Computed values

SevenNet-l3i5 (machine-learned potential) run on Ru2Pd4NiPtGe4 [I-42m] (remark: doubtful: the cell and its end members may not have kept one structure) finished: energy of mixing from RuPd2NiGe2 and RuPd2PtGe2 in the P-4m2 structure = 9.084 meV/atom
LDA run on Y₂Mn₃FeAl₄C₂ [#69] (remark: doubtful: it includes the strain energy of another functional's geometry) finished: energy of mixing from YMn2Al2C and YFe2Al2C in the P4/mmm structure = 0.481 meV/atom
PBEsol run on ordered In₀.₆Al₀.₄As [#160], +4.5% [0001] uniaxial strain, lateral dimensions fixed finished: calculated band gap = 0.0 eV
r2SCAN run on cubic BaMoO₃, ε_biax = +1.2% in the (001) plane finished: lowest optical phonon at the zone centre (negative if imaginary) = 139.1 cm⁻¹
PBEsol run on LiH [#160], ε_biax = -4.5% in the (0001) plane finished: lowest optical phonon at the zone centre (negative if imaginary) = 247.5 cm⁻¹, mean electronic relative permittivity = 4.508, long-wavelength refractive index (mean over directions) = 2.123, birefringence (extraordinary less ordinary index) = 0.050; vs expt.: unstrained LiH (Fm-3m): electronic permittivity = 3.6 (table mostly at 300 K), refractive index = 1.9847 (at 589.2 nm, 298 K, prism refraction)
vdW-DF3-opt1 run on MgAg₂Cu [#139], ε_biax = +1.2% in the (110) plane finished: density of states within about 0.2 eV of the Fermi level = 0.294 states/eV per atom, mean Fermi velocity = 12.15 10⁵ m/s, energy relative to the unstrained cell = 1.657 meV/atom, mean in-plane stress, positive in tension = 1.738 GPa
PBEsol run on ordered CsK₀.₇₅Rb₀.₂₅Te [#215] finished: volume = 52 Å³/atom
r2SCAN run on ZrGeO4 [I41/a], +4.5% biaxial strain in the (001) plane finished: strain normal to the (001) plane = -3.639 %
PBEsol+D4 run on NS [#14], at 3 gigapascals (remark: doubtful: a label or description may not fit the structure that was computed) finished: lowest optical phonon at the zone centre (negative if imaginary) = 118.0 cm⁻¹
PBEsol run on BaAgZn₂ [#160] finished: resistivity times mean free path, ρλ (mean over directions) = 14.20 10⁻¹⁶ Ω m², resistivity times mean free path, ρλ (in the basal plane) = 11.87 10⁻¹⁶ Ω m², resistivity times mean free path, ρλ (along c) = 23.37 10⁻¹⁶ Ω m², Poisson's ratio (Hill average) = 0.339, longitudinal speed of sound in a polycrystal = 3.158 km/s, transverse speed of sound in a polycrystal = 1.558 km/s
r2SCAN run on 10H-ZnS [P63mc], +1.5% biaxial strain in the (11-20) plane, other dimensions held finished: static permittivity = 9; vs expt.: unstrained ZnS (cubic, F-43m): static permittivity = 8.2 (single crystal, free (constant stress))
r2SCAN run on SrScAg2 [P4/mmm] (remark: doubtful: the average over energy may be far from the value at the Fermi level itself, and can even change the other way) finished: density of states within about 0.2 eV of the Fermi level = 0.798 states/eV per atom
SevenNet-l3i5 (machine-learned potential) run on RbZn₂BO₃Br₂ [#155] finished: energy of formation = -1.8 eV/atom
revTPSS run on PdNiAuSn [I-4m2] finished: density of states within about 0.2 eV of the Fermi level = 0.554 states/eV per atom, mean Fermi velocity = 6.185 10⁵ m/s
HISS run on In₃Al₃P₂Sb₄ [#156], at 3 gigapascals finished: volume = 27 Å³/atom
PBEsol run on ScAlSi [#189] finished: bulk modulus = 102 GPa